We ran r2SCAN+D3(BJ)-ATM on VZn3 (#221) and found that its volume is 13 Å³ per atom. Measurements on it find a volume of 14.24 Å³/atom (diffraction). When Sr2PbSiCl2 (#15) is calculated with HISS, the volume is 32 Å³ per atom. We ran r2SCAN+SOC on In3SbTe2 (#71) and found that its volume is 29 Å³ per atom. We ran PET-OMat-S (machine-learned potential) on FeCu4S4 (#121) (at 4.5 GPa) and found that its volume is 16 Å³ per atom. When CoAlGe (#129) is calculated with GGA-PBEsol, the volume is 14 Å³ per atom. We ran PET-OMAD-S (machine-learned potential) on Ge5Sn (#119) and found that its volume is 25 Å³ per atom. We ran r²SCAN on Ag3Pt4Zn (I4/mmm) and found that its volume is 16 Å³ per atom. We ran LDA on RuO2 (P42/mnm) and found that its volume is 10 Å³ per atom. Measurements on RuO2 (P42/mnm) find a volume of 10.45 Å³/atom (diffraction). When Na2K3Br5 (C2/m) is calculated with MACE-MPA-0 (machine-learned potential), the volume is 34 Å³ per atom. We ran r²SCAN on MoW2N3 (#155) and found that its volume is 10 Å³ per atom. When PdAuNiSn (#156) is calculated with SCAN+rVV10, the volume is 18 Å³ per atom. When MgSm2Y (P4mm) is calculated with GGA-PBEsol (remark: doubtful), the volume is 31 Å³ per atom.